First-principles data

DFT-HSE06 predicts that Fe2SbTe3 (Pm) has a computed bandgap of 0.0 eV.
DFT-HSE06 predicts that ZnGa2GeN4 (I-42m) has a computed bandgap of 3.0 eV. Experimentally, ZnGa2GeN4 (alloy, P63mc) has a band gap of 3.02 eV.
DFT-HSE06 predicts that TlW(PO4)2 (P-1) has a computed bandgap of 1.6 eV.
DFT-HSE06 gives BaThBr6 (Pmma) a computed bandgap of 4.0 eV.
GW (G0W0 from r2SCAN) gives Ca2SnO4 (Pbam) a computed bandgap of 5.2 eV. In the lab, Ca2SnO4 (Pbam) shows a band gap of 5.05 eV.
DFT-HSE06 gives Li8YO6 (R-3) a computed bandgap of 0.0 eV.
DFT-HSE06 predicts that Ba2LaWO6 (P21/c) has a computed bandgap of 0.9 eV.
DFT-r2SCAN gives Cs2Pt3O8 (C2/m) a computed bandgap of 0.0 eV.
r2SCAN+rVV10 predicts that C12H14Br2SiZr (C2/c) has a computed bandgap of 2.8 eV.
DFT-HSE06 predicts that Rb4I3Cl (Cmmm) has a computed bandgap of 4.8 eV.
r2SCAN+U predicts that CsNpI4 (C2/c) has a computed bandgap of 2.5 eV.
DFT-r2SCAN gives PrPm3Sm2N6 (C2/m) (remark: 4f levels left out) a computed bandgap of 0.1 eV.
DFT-HSE06 gives LaBiSe3 (Pnma) a computed bandgap of 1.7 eV.
DFT-HSE06 gives GaSbTe2 (R-3m) a computed bandgap of 0.0 eV.
DFT-HSE06 gives KCaNpBr6 (P-31c) a computed bandgap of 3.9 eV.
DFT-HSE06 predicts that Tm2SiI2 (R-3m) (remark: 4f levels left out) has a computed bandgap of 0.4 eV.
DFT-HSE06 predicts that Rb2Zn3(P2O7)2 (P21) has a computed bandgap of 6.2 eV.
DFT-HSE06 gives PaOS (P4/nmm) a computed bandgap of 1.0 eV.
r2SCAN+rVV10 gives NaTl3Th2Te6 (C2/m) a computed bandgap of 1.4 eV.
DFT-r2SCAN predicts that NiPt3 (I4/mmm) has a computed bandgap of 0.0 eV.
DFT-HSE06 gives C8H8Cu3Na2O16 (P-1) a computed bandgap of 3.5 eV.
DFT-HSE06 predicts that FeIrO4 (I41md) has a computed bandgap of 0.9 eV.
DFT-HSE06 predicts that Cu2HgSiTe3S (Cm) has a computed bandgap of 0.8 eV.
r2SCAN+rVV10 gives Na3LaNd2S6 (C2/m) (remark: 4f levels left out) a computed bandgap of 2.6 eV.
DFT-HSE06 gives C15H13N3 (P-1) a computed bandgap of 3.9 eV.
DFT-HSE06 gives SrIn2SnO6 (R3) a computed bandgap of 3.0 eV.
DFT-HSE06 predicts that NiScTeO6 (P42nm) has a computed bandgap of 1.9 eV.
DFT-HSE06 gives Na4Hf2Ge3O12 (R-3c) a computed bandgap of 5.5 eV.
DFT-HSE06 gives Ca2Pd6Si (R-3m) a computed bandgap of 0.0 eV.
DFT-r2SCAN gives NaPdSnO4 (Imma) a computed bandgap of 0.7 eV.
DFT-HSE06 gives MnBr3 (P-1) a computed bandgap of 1.4 eV.
DFT-r2SCAN predicts that CaNiRuSi2 (I-4m2) has a computed bandgap of 0.0 eV.